NiAs-type TiAs [P6₃/mmc], (0001)-plane biaxial strain: +1.6% by r2SCAN → atomic volume 17.9 Å3/atom
CdCl₂, freestanding sheet, biaxially strained in plane by -1% by PBEsol → EA 3.87 eV
InGaAlP3 [P3m1] by PET-OMat-S (machine-learned potential) (remark: without LO-TO splitting) → highest-frequency Γ mode without LO–TO splitting 426 cm⁻¹
ScZnAlO4 [R3m], +2% biaxial strain in the (0001) plane, other dimensions held by PBE → strain energy Es 10.29 meV per atom, average in-plane stress (σxx + σyy)/2 (tensile > 0) 7.060 GPa
rhombohedral ThPb [R3̄m] by r2SCAN+SOC (remark: doubtful: it includes the strain energy of another functional's geometry) → total-energy difference E − E_I41/amd 69.32 meV per atom
Al3InP4 [Amm2] by WC → computed band gap 1.31 eV
Ni2Ge [P63/mmc] by LDA → D(E) averaged from about 0.2 eV below to about 0.2 eV above EF 0.612 states/eV per atom
trigonal Zn₂SSe [P3m1], at 1 GPa by PBEsol (remark: without LO-TO splitting) → highest-frequency Γ mode without LO–TO splitting 308 cm⁻¹
scheelite LaNbO₄, (001)-plane biaxial strain: +2% by PBEsol (remark: doubtful) → hole effective mass mh* harmonically averaged over directions 2.165 m0
alpha-SnS [Pnma] by LDA → atomic volume 23.0 Å3/atom; vs expt.: volume 24.19 Å³/atom (diffraction)
PtSe₂, freestanding sheet, uniaxially strained in-plane by +1%, normal to a shortest lattice vector, remaining dimensions unchanged by PET-OMAD-S (machine-learned potential) → strain energy Es 0.671 meV per atom, 2D uniaxial stress σ (positive in tension) 0.541 N/m
β-H₂CoO₂, (0001)-plane biaxial strain: -0.8% by optB88-vdW → atomic volume 7.7 Å3/atom